DFT results

Within DFT-PBEsol, the (10-10) surface of PtPb [P63/mmc] (11.2 Å film) is found to have an electronic DOS in a window of about ±0.2 eV centered on the Fermi energy of 0.464 states/eV per atom.
Within MACE-MPA-0 (machine-learned potential), rhombohedral ScGaO3 [R3c, No. 161] is found to have a mean atomic volume of 11.0 Å^3/atom.
Within DFT-PBEsol, orthorhombic MnCoPtNi (110) [Pmm2, No. 25] (6.4 Å film) is found to have a work function Φ of 5.03 eV.
A V_O^{0} center (site 1 of 6) in monoclinic La2LuScO6 [Pm, No. 6] (30-atom cell, from the pure elements) was studied in DFT-PBEsol (remark: doubtful), where its energy of formation equals 6.22 eV.
Within PW91, the (010) surface plane of demicheleite-(I) (BiSI) [Pnma, No. 62] (4.2 Å film) is found to have an E_vac − E_VBM of 6.44 eV. Measurements on BiSI (Pnma) find an ionisation energy of 6.1 eV (approximate, BiOI contamination on sample surface).
1T-NiTe2 (10-10) [P-3m1, No. 164] (16.6 Å film) was studied in DFT-PBE, where its work function Φ equals 4.75 eV. In experiments on NiTe2 (P-3m1), the work function is 4.5 eV (single crystal, (0001) face, 300 K, low-energy cutoff in two-photon photoemission).
Within MACE-MPA-0 (machine-learned potential), orthorhombic Mn3CuAu2Sn2 [Amm2, No. 38] is found to have a Debye temperature Θ_D from the average sound velocity of 201.5 K.
monoclinic HfZrSiGeO8 [Pm, No. 6] was studied in HSE06@PBE, where its calculated electronic band gap equals 5.59 eV.
alpha-cristobalite SiO2 was studied in DFT-PBEsol (remark: doubtful: it includes the strain energy of another functional's geometry), where its ΔH_f equals -2.87 eV/atom. When it is measured, the formation enthalpy is -908.3 kJ/mol (298 K).
trigonal Cd2ZnSeTe2 (11-20) [P3m1, No. 156] (8.8 Å film) was studied in HSE06@PBE, where its electron affinity (EA) equals 3.68 eV.
rock-salt HfN (001) (6.7 Å film) was studied in BLYP, where its work function Φ equals 1.62 eV. When HfN (Fm-3m) is measured, the work function is 3.7 eV.
monoclinic BaAsBr [Cc, No. 9] was studied in PET-OMat-S (machine-learned potential), where its K_0 equals 26 GPa.
An Al_Ni center in cubic CoNiSi [F-43m, No. 216] (1 in 8) was studied in DFT-PBEsol (remark: doubtful), where its cell spin magnetic moment equals 9.502 μ_B.
Within PET-MAD-S 1.6+D3(BJ) (machine-learned potential), trigonal Mg3Cd3TeS5 [P31m, No. 157] is found to have an arithmetic mean of the Voigt and Reuss shear moduli of 17.25 GPa, a polycrystalline Young's modulus (Hill) of 46.97 GPa, a highest Gamma-point phonon wavenumber of the calculated cell of 334.2 1/cm and an enthalpy of mixing ΔH_mix from the P3m1 end members MgCdS2 and MgCdTe2 of 11.67 meV/atom.
trigonal Ag9In2Sn [P-3m1, No. 164] was studied in MACE-MPA-0 (machine-learned potential), where its arithmetic mean of the Voigt and Reuss shear moduli equals 17.78 GPa, its polycrystalline Young's modulus (Hill) equals 49.09 GPa, its C11 equals 97.36 GPa, its C12 equals 56.54 GPa, its C13 equals 51.46 GPa and its C33 equals 102.5 GPa.
Within DFT-PBEsol, monoclinic CaGa2C2 (110) [P2/m, No. 10] (10.2 Å film) is found to have a work function Φ of 3.20 eV.
orthorhombic GaAl2BN4 [Fmm2, No. 42] was studied in r2SCAN+rVV10, where its calculated largest eigenvalue gap in the neighborhood of the Fermi level equals 3.330 eV and its calculated energy of the lowest unoccupied state relative to the highest occupied state equals 3.330 eV.
Within hybrid DFT (HSE06), monoclinic ordered Ga0.4Al0.6As [Cm, No. 8] is found to have a calculated electronic band gap of 1.91 eV.
CsCl-type YCu (110) (9.7 Å film) was studied in PW91, where its work function Φ equals 2.66 eV.
Within DFT-PBE, InGaAs2 [Pm] is found to have a calculated energy of the lowest unoccupied state relative to the highest occupied state of 0.000 eV.
An atomically thin sheet of rhombohedral GeSb2STe3 [R3m, No. 160] (1 layer) was studied in hybrid DFT (HSE06), where its calculated smallest direct gap equals 0.476 eV.
monoclinic ordered InP0.5As0.5 [Cm, No. 8] was studied in GFN1-xTB (tight binding), where its mean atomic volume equals 27.3 Å^3/atom.
Within PBE+D3, hexagonal La2O3 is found to have a ΔH_f of -3.44 eV/atom. Experiment gives it a formation enthalpy of -447 kcal/mol, or -3.88 eV/atom (298 K).
Within DFT (r2SCAN), a W_Si^{0} center (next to 3 Mo, 5 Si and 2 W) in orthorhombic W2MoSi6 [C222, No. 21] (36-atom cell) is found to have a mean outward relaxation of the nearest neighbours around the defect of 0.024 Å and a maximum host-atom displacement Δr_max of 0.069 Å.
Within DFT-PBE, fluorite-type PtGa2 [Fm-3m, No. 225] is found to have an electronic DOS in a window of about ±0.2 eV centered on the Fermi energy of 0.384 states/eV per atom and a mean Fermi speed of 10.54 10⁵ m/s.
A V_Ba^{0} center (site 1 of 3) in 6H-Ba4Ta2O9 [P63/m, No. 176] (30-atom cell, from the pure elements) was studied in MACE-MPA-0 (machine-learned potential), where its energy of formation equals 7.39 eV.
A Cu_Rh center in tetragonal RhCoAl2 [P4/mmm, No. 123] (1 in 8) was studied in DFT-PBE, where its cell parameter a equals 4.142 Å, its length of lattice vector c equals 2.949 Å, its average nearest-neighbor distance at the 8-coordinate dopant site equals 2.529 Å and its ΔV/V (per-atom volumes) equals -0.098 %.
orthorhombic TiSi (100) [Cmmm, No. 65] (5.4 Å film) was studied in DFT-PBEsol, where its electronic DOS in a window of about ±0.2 eV centered on the Fermi energy equals 0.892 states/eV per atom.
The (11-20) surface of AsP [R3m] (5.4 Å film) was studied in revTPSS, where its E_vac − E_VBM equals 4.98 eV.
Within DFT-PBE, a Ta_i^{0} center in monoclinic ordered Ta0.5Nb0.5P [Cm, No. 8] (24-atom cell, from the pure elements) (remark: doubtful: it includes the strain energy of another functional's geometry) is found to have an energy of formation of 6.70 eV.
Within DFT (r2SCAN), the (10-10) surface of ScOs2 [P63/mmc] (8.9 Å film) is found to have an electronic DOS in a window of about ±0.2 eV centered on the Fermi energy of 1.076 states/eV per atom.
Within PBE+D3(BJ), tetragonal Bi2O2S [I4/mmm, No. 139] (remark: doubtful: it includes the strain energy of another functional's geometry) is found to have a ΔH_f of -1.10 eV/atom.